Measurements on Mg0.25Zn0.75O (alloy, wurtzite, P63mc) find a band gap of 3.8 eV (film, 300 K, optical absorption). When MgO4Zn3 (Pm, #6) is calculated with HSE06@PBE, the calculated band-gap energy is 2.9 eV. When a (100) slab of HfO2 (t ≈ 10 Å, outermost O atoms replaced with Se) is calculated with r2SCAN+rVV10, the electron affinity (EA) is 5.0 eV. When a (110) slab of CdTe (t ≈ 12 Å, outermost Te atoms replaced with Se) is calculated with DFT (PBE), the ionization energy is 5.4 eV. We ran DFT-LDA on an atomically thin sheet of BiITe (P3m1, #156) (1-layer) (remark: doubtful) and found that its electron affinity (EA) is 4.1 eV. We ran DFT (PBE) on C2Hf3N3Zr2 (R3m, #160) and found that its lattice constant a is 3.260 Å and its cell parameter along the c axis is 39.89 Å. When V_In^{×} in AlGa2InO6 (R3, #146) (40-atom supercell) is calculated with DFT (PBEsol), the average outward displacement of the defect's nearest neighbors is 0.094 Å and the maximum host-atom displacement is 0.341 Å. We ran r2SCAN meta-GGA on the (001) face of CdNa4S4Zn (I222, #23) (thickness t = 10.9 Å) and found that its surface formation energy is 0.3 J m-2. When Ga2In2P3Sb (Cmm2, #35) is calculated with WC, the E_form is -0.2 eV/atom. Measurements on Ag (Fm-3m) find a mean surface energy of 1.14 J/m² (crystal-vapor). We ran EAM (force field) on the (11-20) surface of Ag (R-3m) (7.2 Å film) and found that its surface formation energy is 1.1 J m-2. We ran r2SCAN meta-GGA on the (11-20) face of CdTe2Zn (P3m1, #156) (thickness t = 4.4 Å) and found that its electron affinity (EA) is 3.0 eV. When V_Ni^{×} in NiPtSi2 (Pmn21, #31) (32-atom supercell) is calculated with DFT (PBE), the average outward displacement of the defect's nearest neighbors is -0.041 Å and the maximum host-atom displacement is 0.131 Å. We ran DFT-LDA on the (010) face of Cd3S2Se2Zn (Cm, #8) (thickness t = 4.2 Å) and found that its calculated band-gap energy is 2.1 eV. We ran DFT (PBEsol) on the (010) face of C2NbTa (R-3m, #166) (thickness t = 9.4 Å) and found that its mean nearest-neighbour distance is 2.155 Å, its distance between the top and bottom atomic planes of the slab is 7.875 Å and its shortest interatomic distance is 2.073 Å. We ran HSE06 hybrid DFT on a sheet of Sb4SSe5 and found that its ionization energy is 5.6 eV. We ran rev-vdW-DF2 on Bi substituting for Mo in WMoTe4 (P-3m1) (1 in 6) (remark: doubtful) and found that its cell parameter along the c axis is 28.08 Å. We ran MACE-MPA-0+D3(BJ) (machine-learned potential) on BiBrO4SbY (I4/mmm, #139) and found that its aggregate shear-wave velocity VS is 2.506 km/s and its θD from the mean sound velocity is 326.4 K.